Computed values

Calculations on orthorhombic WVO5 (Pmm2) with PET-OMat-S (machine-learned potential) yield a lowest optical phonon at the zone centre (negative if imaginary) of 39.86 cm⁻¹.
With GFN1-xTB (tight binding), we obtain for orthorhombic GeSi11 (Pmm2) (+2% [010] uniaxial strain) a lowest optical phonon at the zone centre (negative if imaginary) of 80.74 cm⁻¹.
Calculations on HfTiN2 (P-6m2) with optB88-vdW yield a lowest optical phonon at the zone centre (negative if imaginary) of 178.6 cm⁻¹.
Calculations on trigonal Pb2BrI3 (P3m1) with SevenNet-l3i5+D3(BJ) (machine-learned potential) yield a lowest optical phonon at the zone centre (negative if imaginary) of 13.45 cm⁻¹.
Calculations on orthorhombic GeSi3O8 (Immm) (sheared by +2.25% between the [010] and [100] axes) with rigid-ion Morse (force field) yield a lowest optical phonon at the zone centre (negative if imaginary) of 181.4 cm⁻¹.
Calculations on tetragonal TiNbSr2O6 (P4/mmm) with DFT-PBE yield a lowest optical phonon at the zone centre (negative if imaginary) of 83.94 cm⁻¹.
Calculations on rhombohedral Ba2STe (R-3m) (biaxial ε_∥ = +1.5%, (0001) plane) with DFT-PBEsol yield a lowest optical phonon at the zone centre (negative if imaginary) of 71.00 cm⁻¹.
Calculations on trigonal Ga2CaSi2O8 (P-3c1) with MACE-MPA-0 (machine-learned potential) yield a lowest optical phonon at the zone centre (negative if imaginary) of 58.68 cm⁻¹.
With DFT-PBE, we obtain for CdZnO2 (P3m1) (+2.4% biaxial strain in the (0001) plane, other dimensions held) a lowest optical phonon at the zone centre (negative if imaginary) of 78.60 cm⁻¹.
With SevenNet-0 (machine-learned potential), we obtain for tetragonal ScAgCs2Cl6 (P4/mmm) a lowest optical phonon at the zone centre (negative if imaginary) of 23.09 cm⁻¹.
Calculations on rhombohedral Pb2In3Se2 (R-3m) with MACE-MPA-0 (machine-learned potential) (remark: doubtful: it relaxed to a cell whose proportions differ from the given one's by over 8%) yield a lowest optical phonon at the zone centre (negative if imaginary) of -57.90 cm⁻¹.
Calculations on hexagonal MgLiC12 (P6/mmm) with PET-MAD-S 1.6 (machine-learned potential) yield a lowest optical phonon at the zone centre (negative if imaginary) of 105.8 cm⁻¹.
Calculations on GaAl2N3 (P3m1) (+2% biaxial strain in the (11-20) plane) with DFT-PBEsol yield a lowest optical phonon at the zone centre (negative if imaginary) of 144.0 cm⁻¹, a mean electronic relative permittivity of 5.088 and a long-wavelength refractive index (mean over directions) of 2.256. Measurements on GaAl2N3 (alloy, P63mc) find a refractive index of 2.176 (film, in the basal plane, prism coupling at 632.8 nm).
Calculations on TiAl3-type Ga3Nb with DFT-PBE yield a lowest optical phonon at the zone centre (negative if imaginary) of 85.49 cm⁻¹.
Calculations on cubic Au4OS (P-43m) with PBEsol+D3(BJ) yield a lowest optical phonon at the zone centre (negative if imaginary) of 14.24 cm⁻¹.
With r2SCAN+D4, we obtain for orthorhombic ZnCd2S3 (Imm2) (under 6 GPa pressure) a lowest optical phonon at the zone centre (negative if imaginary) of 38.62 cm⁻¹, a mean electronic relative permittivity of 5.502 and a long-wavelength refractive index (mean over directions) of 2.345.
With PET-MAD-S 1.6 (machine-learned potential), we obtain for GeSi7 (Cm) (at 1.5 GPa) a lowest optical phonon at the zone centre (negative if imaginary) of 101.0 cm⁻¹.
Calculations on trigonal Al6PAs2Sb3 (P3m1) with DFT (LDA) yield a lowest optical phonon at the zone centre (negative if imaginary) of 35.93 cm⁻¹.
Calculations on hexagonal MoSiC2 (P63mc) (biaxial ε_∥ = -2%, (0001) plane) with DFT-PBE yield a lowest optical phonon at the zone centre (negative if imaginary) of 77.95 cm⁻¹.
With PET-OMat-S (machine-learned potential), we obtain for K5AgS3 (P-62m) a lowest optical phonon at the zone centre (negative if imaginary) of 37.31 cm⁻¹.
With PET-OMAD-S (machine-learned potential), we obtain for Hg3S2Te (I-4m2) a lowest optical phonon at the zone centre (negative if imaginary) of 14.92 cm⁻¹.
Calculations on ZnGeN2 (R3m) (on the lattice of ZnSiN2) with DFT-PBEsol yield a lowest optical phonon at the zone centre (negative if imaginary) of 107.2 cm⁻¹.
Calculations on orthorhombic NiAuB (Pmn21) with SevenNet-l3i5 (machine-learned potential) (remark: doubtful: it relaxed to a cell whose proportions differ from the given one's by over 8%) yield a lowest optical phonon at the zone centre (negative if imaginary) of 66.03 cm⁻¹.
With PET-OMAD-S (machine-learned potential), we obtain for trigonal Ga2In2PSb3 (P3m1) a lowest optical phonon at the zone centre (negative if imaginary) of 32.33 cm⁻¹.